Computed values

Calculations on BaCa<sub>3</sub>Zn<sub>2</sub> (space group P4mm) with PET-OMat-S (machine-learned potential) yield an atomic volume of 33.5 A^3/atom.
With BEEF-vdW, we obtain for HfSn<sub>2</sub>PtS<sub>8</sub> (space group C2/m) (+3% (100) biaxial strain) an atomic volume of 24.3 A^3/atom.
With HISS, we obtain for Ba<sub>3</sub>NP (space group P6<sub>3</sub>/mmc) an atomic volume of 29.3 A^3/atom.
With DFT (r2SCAN), we obtain for BaLaNi<sub>2</sub>Sb<sub>2</sub> (space group P-3m1) an atomic volume of 26.0 A^3/atom.
With DFT (r2SCAN), we obtain for Pd<sub>5</sub>Ge<sub>2</sub>Si<sub>3</sub> (space group P4/mmm) an atomic volume of 15.0 A^3/atom.
Calculations on Hf<sub>2</sub>TiAlC<sub>4</sub> (space group Pmmm) with AM05 yield an atomic volume of 11.2 A^3/atom.
With DFT (PBEsol), we obtain for α-silver aluminate (-1% (0001) biaxial strain) an atomic volume of 10.7 A^3/atom. As measured, unstrained AgAlO2 (P63/mmc) has a volume of 11.09 Å³/atom (diffraction).
With BEEF-vdW, we obtain for YScSeS (space group Pm) an atomic volume of 21.2 A^3/atom.
With PET-OMat-S (machine-learned potential), we obtain for AlPdAu<sub>6</sub> (space group I4/mmm) an atomic volume of 17.2 A^3/atom.
Calculations on KRbMg3GeP4 (space group P2) (-1.2% uniaxial strain along [001]) with DFT (r2SCAN) yield an atomic volume of 25.1 A^3/atom.
Calculations on Na<sub>2</sub>AcBiSe<sub>4</sub> (space group P2/m) with DFT (r2SCAN) yield an atomic volume of 28.8 A^3/atom.
Calculations on vacancy-ordered double perovskite cesium hexabromostannate with DFT (PBEsol) yield an atomic volume of 35.1 A^3/atom.
With DFT-LDA, we obtain for Ga<sub>3</sub>P<sub>2</sub>Sb (space group I-4m2) an atomic volume of 22.4 A^3/atom.
With GFN1-xTB (tight binding), we obtain for SnGeSi<sub>4</sub> (space group I-4m2) (-0.75% (001) biaxial strain) an atomic volume of 23.6 A^3/atom.
Calculations on chalcopyrite silver aluminum sulfide with DFT (r2SCAN) yield an atomic volume of 21.2 A^3/atom. Measurements on AgAlS2 (I-42d) find a volume of 20.80 Å³/atom (diffraction).
With PET-OMat-S (machine-learned potential), we obtain for SrPbFeTaO<sub>6</sub> (space group F-43m) (remark: not the ground state) an atomic volume of 12.6 A^3/atom.
Calculations on YHf<sub>2</sub>Al<sub>6</sub> (space group P6/mmm) with HISS yield an atomic volume of 18.3 A^3/atom.
Calculations on In<sub>3</sub>PAsSb (space group Cm) with hybrid DFT (HSE06) yield an atomic volume of 29.6 A^3/atom.
Calculations on Sc<sub>6</sub>Ni<sub>2</sub>PdZn<sub>3</sub> (space group Cmmm) with DFT (r2SCAN) yield an atomic volume of 17.4 A^3/atom.
Calculations on CdZn<sub>4</sub>Se<sub>4</sub>Te (space group Cm) with DFT (r2SCAN) yield an atomic volume of 25.0 A^3/atom.
Calculations on sphalerite-type cadmium selenide (-1% (110) biaxial strain) with bond-order (force field) yield an atomic volume of 27.3 A^3/atom. As measured, unstrained CdSe (P63mc) has a volume of 28.05 Å³/atom (diffraction).
With vdW-DF3-opt2, we obtain for AlIn5P6 (space group P-31m) an atomic volume of 20.5 A^3/atom.
Calculations on TaPd2 (space group Immm) (-1.5% biaxial strain in the (100) plane) with DFT (PBEsol) yield an atomic volume of 15.1 A^3/atom. When unstrained TaPd2 (Immm) is measured, the volume is 15.36 Å³/atom (diffraction).
With SCAN+rVV10, we obtain for rock-salt calcium oxide (under 8 GPa) an atomic volume of 12.9 A^3/atom. When CaO (Fm-3m) at ambient pressure is measured, the volume is 13.92 Å³/atom (298 K, diffraction).